Simulation summary

Within PET-MAD-S 1.6 (machine-learned potential), KInTe2 (I4/mcm) is found to have a lowest q = 0 optical phonon frequency ν_opt (minus sign if imaginary) of 49.69 1/cm. Within r2SCAN+rVV10, ordered GeSe₀.₇₅Te₀.₂₅ (#6) is found to have a shortest Te nearest-neighbour distance of 2.720 angstrom and a distance from Te to its farthest first-shell neighbor of 2.775 angstrom. In experiments on Ca2N (R-3m) at ambient pressure, the plasma energy is 2.78 eV (Drude-Lorentz fit to reflectivity). Within DFT (PBE), dicalcium nitride (Ca₂N) (#166) (under 1.5 GPa pressure) is found to have a density of states within about 0.2 eV of the Fermi energy of 0.312 states/eV per atom, an average Fermi velocity of 4.444 10⁵ m/s, a polarization-averaged intraband plasma energy of 2.655 eV, a ħω_p,ab of 3.173 eV, a bare c-axis plasma frequency ω_p,c of 1.010 eV and a bulk resistivity × MFP, directional mean of 31.14 10⁻¹⁶ Ω m². Within PET-OMat-S+D3(BJ) (machine-learned potential), GeSi₂O₆ (#21) ((001) biaxial strain, ε = -0.5%) is found to have an average volume per atom of 14.6 Å³ per atom. Experimentally, PbCl2 (orthorhombic, Pnma) has a bulk modulus of 28.94 GPa (single crystal, 298 K, adiabatic, Hill average from single-crystal elastic constants, Brillouin scattering). lead(II) chloride (PbCl₂) (#225) was studied in SevenNet-0 (machine-learned potential), where its B_0 equals 33 GPa. In experiments on unstrained Ta3Si (PTi3 type, P42/n), the density is 14.11 g/cm³. Within DFT (PBE), A15 Ta₃Si (#223) (uniaxial strain ε = +3% along [110]) is found to have a theoretical density of 13.92 g cm⁻³, a mean nearest-neighbour distance of 2.640 angstrom, a shortest Ta nearest-neighbour distance of 2.551 angstrom, a distance from Ta to its farthest first-shell neighbor of 3.216 angstrom and an average Poisson strain of -0.922 %. BaSrZn₂O₂S₂ (#38) (-2.25% biaxial strain parallel to (001), zero out-of-plane strain) was studied in PET-OMat-S+D3(BJ) (machine-learned potential), where its energy relative to the unstrained structure equals 10.41 meV/atom and its ⟨σ_∥⟩ (tension positive) equals -4.235 GPa. Experiment gives unstrained Ba2YGaTe5 (Cmc21) a band gap of 1.08 eV (powder, diffuse reflectance). Within DFT-LDA, Ba₂YGaTe₅ (#36) (uniaxial strain ε = -2.4% along [001]) is found to have a calculated smallest direct gap of 0.220 eV. Within PET-OMat-S (machine-learned potential), FeCoNi (Imm2) (+1.5% uniaxial strain along [010]) is found to have an energy relative to the unstrained structure of 1.088 meV/atom and a σ_uniaxial (tensile > 0) of 2.285 GPa. Within PET-MAD-S 1.6 (machine-learned potential), L10 CuNi (#123) (uniaxial strain ε = +1% along [100]) is found to have an energy relative to the unstrained structure of 0.628 meV/atom and a σ_uniaxial (tensile > 0) of 1.840 GPa. Within r2SCAN meta-GGA, La₂TaNbO₈ (#3) (uniaxial strain ε = +1% along [001]) is found to have a hole effective mass (harmonic mean over directions) of 1.994 mₑ, an energy relative to the unstrained structure of 0.676 meV/atom and a σ_uniaxial (tensile > 0) of 1.801 GPa. Measurements on SiO2 (P3221) find a formation enthalpy of -910.7 kJ/mol (low quartz (α), 298 K). Within DFT (PBE), low quartz (silicon dioxide) (remark: doubtful: it includes the strain energy of another functional's geometry) is found to have a formation energy of -2.80 eV/atom. As measured, SiZrO4 (α, I41/amd) has a density of 4.7 g/cm³. Within DFT (PBEsol), SiZrO4 (R-3m) is found to have a theoretical density of 5.438 g cm⁻³, a mean nearest-neighbour distance of 1.948 angstrom, a lattice parameter along the a axis of 3.535 angstrom, a cell length c of 15.52 angstrom and an average of the 8 shortest interatomic distances from the Si site of 2.017 angstrom. Within MACE-MPA-0 (machine-learned potential), Pt5Ni3 (Cmm2) is found to have an average volume per atom of 14.1 Å³ per atom. hexagonal-diamond Ge (P63/mmc) (+3.6% shear strain between [11-20] and [0001]) was studied in DFT (PBE), where its energy relative to the unstrained structure equals 3.460 meV/atom and its shear stress τ equals 1.287 GPa. Within SevenNet-l3i5+D3(BJ) (machine-learned potential), PbSnAs₂ (#160) ((0001) biaxial strain, ε = -0.8%) is found to have an energy relative to the unstrained structure of 0.898 meV/atom and a ⟨σ_∥⟩ (tension positive) of -0.545 GPa. Experimentally, unstrained TiO2 (phase not stated) has a refractive index of 2.71 (average index). Experimentally, unstrained TiO2 (rutile, P42/mnm) has an electronic permittivity of 7.33 (low temperature) and a size of the birefringence of 0.287 (visible). Within DFT-LDA, TiO2 (Fd-3m) (+0.75% biaxial strain in the (001) plane) is found to have a lowest q = 0 optical phonon frequency ν_opt (minus sign if imaginary) of 31.27 1/cm, an average high-frequency dielectric constant of 3.250, a mean long-wavelength refractive index of 1.803 and an extraordinary minus ordinary refractive index of -0.017. W4FeNiB4 (C2/m) (+3% biaxial strain in the (100) plane) was studied in MACE-MPA-0 (machine-learned potential), where its energy relative to the unstrained structure equals 35.72 meV/atom and its ⟨σ_∥⟩ (tension positive) equals 17.40 GPa. In the lab, unstrained PtTe (R-3m) shows a volume of 22.65 Å³/atom (diffraction). Within PBE+D3(BJ), PtTe (#166) ((0001) biaxial strain, ε = +1%) is found to have an average volume per atom of 22.3 Å³ per atom. Within DFT (PBEsol), TiTaNb2Co4 (Amm2) (-0.8% uniaxial strain along [001]) is found to have an average volume per atom of 13.3 Å³ per atom. MgCdSSe (#25) (uniaxial strain ε = +1% along [010]) was studied in CHGNet 0.3.0 (machine-learned potential), where its energy relative to the unstrained structure equals 0.186 meV/atom and its σ_uniaxial (tensile > 0) equals 0.234 GPa. Au3CuSn4 (Pmma) (+3% uniaxial strain along [001]) was studied in DFT (PBEsol), where its average volume per atom equals 21.6 Å³ per atom. AlBCSe (P3m1) was studied in rev-vdW-DF2, where its formation energy equals 0.26 eV/atom. Measurements on unstrained WO3 (P21/c) find a smallest direct gap of 3.5 eV (direct optical gap, photoelectrochemical). Within DFT-LDA, monoclinic tungsten(VI) oxide (#14) (uniaxial strain ε = -1% along [010]) is found to have a calculated smallest direct gap of 1.248 eV. WHfO₄ (#30) was studied in r2SCAN meta-GGA, where its density of states within about 0.4 eV of the Fermi energy equals 0.565 states/eV per atom. In the lab, unstrained ZnS (16-layer polytype, P63mc) shows a volume of 19.78 Å³/atom (diffraction). zinc sulphide (ZnS) (#186) ((0001) biaxial strain, ε = -1.6%) was studied in DFT (PBEsol), where its average volume per atom equals 18.8 Å³ per atom. Within r2SCAN meta-GGA, Cu2InGaO4 (P-3m1) is found to have a B_0 of 152 GPa. Within DFT (PBE), Sc₃AlO₆ (#8) is found to have a hole effective mass (harmonic mean over directions) of 2.507 mₑ. Within DFT (PBEsol), cuprite copper(I) oxide (uniaxial strain ε = -3% along [111]) is found to have a lowest q = 0 optical phonon frequency ν_opt (minus sign if imaginary) of 56.67 1/cm. SnBi₂Se₂S (#44) (uniaxial strain ε = +0.5% along [010]) was studied in DFT (PBE), where its density of states within about 0.2 eV of the Fermi energy equals 0.465 states/eV per atom, its energy relative to the unstrained structure equals 0.112 meV/atom and its σ_uniaxial (tensile > 0) equals 0.343 GPa. Al₇P₄As₃ (#8) was studied in r2SCAN meta-GGA (remark: doubtful: it includes the strain energy of another functional's geometry), where its formation energy equals -0.70 eV/atom. Within DFT (PBEsol), an isolated sheet of HfNbTe₄ is found to have a density of states within about 0.2 eV of the Fermi energy of 0.552 states/eV per atom.